Mg2Al2Se5 [P-3m1], carriers: holes; HSE06 with spin-orbit coupling where it matters, averaged at 300 K, over all directions; mean hole mass in HSE06: 0.90 mₑ
Ga3O3N [R-3m, no. 166]; HSE06; calculated band gap: 3.44 eV
strontium gold germanide (SrAu2Ge2) [I4/mmm, no. 139]; LDA; magnetic moment: 0.00 μB per atom
Zn5SeS4 [I-4, no. 82]; r²SCAN; magnetic moment: 0.00 μB per atom
NiGa2O4 [Imma]; HSE06; formation energy: -1.86 eV per atom
thallium metaborate [P41, no. 76]; r²SCAN; magnetic moment: 0.00 μB per atom
La2PS(10-14) surface [R-3m, no. 166]; r²SCAN; adsorption energy of whole H2 in r2SCAN: -0.12 eV
magnesium zinc oxide (Mg3ZnO4) [Pm-3m, no. 221], (210) slab; r²SCAN; surface energy: 1.69 J/m²
K2GeOS2 [Cmc21, no. 36]; r²SCAN; magnetic moment: 0.00 μB per atom
calcium cadmium phosphide (CaCd2P2) [P-3m1, no. 164]; r²SCAN+rVV10; volume: 22.1 Å³ per atom; vs experiment: volume 22.28 Å³/atom (diffraction)
Sm2Ta3O8S2 [Pbam, no. 55]; r²SCAN; shear modulus: 74 GPa; Young's modulus: 192 GPa
Sb5Se8(311) surface [F-43m, no. 216]; r²SCAN+rVV10; surface energy: 0.20 J/m²
Pt2InSb [P-6m2], (10-10) surface; r²SCAN; adsorption energy of whole H2O in r2SCAN: -0.47 eV
VFe14Al intermetallic [Cmmm, no. 65]; r²SCAN (remark: 43% if the elements aren't told apart); share of the equilibrium shape on its main form of face: 29 %
GdPtAl2 [Cmcm]; r²SCAN; formation energy: -1.03 eV per atom
dysprosium nickel germanide (Dy4Ni3Ge) [Pmm2, no. 25]; r²SCAN; volume: 20.5 Å³ per atom